* In3Ga5Sb8 in P3m1, V_Sb[0] center (site 8 of 8), 48-atom cell, chemical potentials of the pure elements: r²SCAN (remark: doubtful) ΔEf 2.07 eV
* CdHg2Te3(010) surface in Cc, film 6.9 angstroms in thickness: HSE06 E_vac − E_VBM 5.37 eV
* Ni3In(311) surface in Pm-3m, film 4.4 angstroms in thickness: r²SCAN (remark: doubtful) surface energy σ 1.62 J m-2
* Hf4NbC2N3 in Cm, H_C center (site 1 of 2), 1/6 substitution: r2SCAN+SOC (remark: doubtful: it includes the strain energy of another functional's geometry) ΔE_sub 1.85 eV
* rock salt CeO, V_Ce[0] center, 32-atom supercell, Ce-rich conditions: OFR2 (remark: doubtful: it includes the strain energy of another functional's geometry) ΔEf 2.80 eV
* InGa4Al3P8 in P-4m2: r²SCAN a 3.899 Å, cell length c 22.11 Å
* InGa3Al4As8 in Cm, Ge_As center (site 5 of 8), 1/24 substitution: HSE06 (remark: doubtful: it includes the strain energy of another functional's geometry) ΔE_sub 2.29 eV
* Rb2Mn3S4 in C2/m, V_Mn[0] center (site 1 of 2), periodic cell with 36 atoms: PBEsol (remark: not the ground state) average outward breathing displacement of the defect's nearest neighbours 0.206 Å, maximum host-atom displacement Δr_max 0.274 Å
* ZrSnS3Se in P3m1, Ta_Zr center (site 2 of 2), 1/6 substitution: r2SCAN+D3(BJ) (remark: doubtful: the moment doesn't fit the electron count, so bands are partly filled on this k-mesh) computed maximum gap around the Fermi energy 0.305 eV, computed HOMO-LUMO energy gap ΔEHL 0.000 eV
* Au4Cu5Zn, film with its surfaces parallel to the (100) planes, slab thickness of about 13 Å, indexed in the ordered cell, Au atoms nearest the surface replaced with Ag: PBEsol density of states within about 0.2 eV of the Fermi energy 0.294 states/eV per atom
* CoPt5Ni4(110) surface in P4/mmm, film 5.7 angstroms in thickness: PBEsol E_vac − EF 5.40 eV
* epsilon-InSe: r2SCAN+D3(BJ) a 4.023 Å, cell length c 16.87 Å [expt.: a = 4.005, c = 16.64 Å (X-ray diffraction)]
* orpiment (As2S3), Br_S center (site 1 of 3), dopant: Br, 4.17%: r2SCAN+D3(BJ) a 4.185 Å, unit cell dimension b 9.693 Å, cell length c 12.26 Å, mean dopant-site bond length (CN = 2) 2.780 Å, atomic volume change ΔΩ/Ω0 -0.584 %
* Sc3CuAl2(101) surface in P4/mmm, film 6.1 angstroms in thickness: PBEsol E_vac − EF 3.83 eV
* CaCo5 in P6/mmm, Ta_Ca center, 1/6 substitution: LDA density of states within about 0.4 eV of the Fermi energy 1.498 states/eV per atom, degree of spin polarisation around EF -65.25 %, total spin magnetic moment of the cell 43.27 μ_B, largest local magnetic moment (spin contribution) 1.588 μ_B
* La3Pt8Zn in Cm, V_Pt[0] center (site 3 of 4), 36-atom cell, chemical potentials of the pure elements: PET-OMAD-S (machine-learned potential) ΔEf 1.95 eV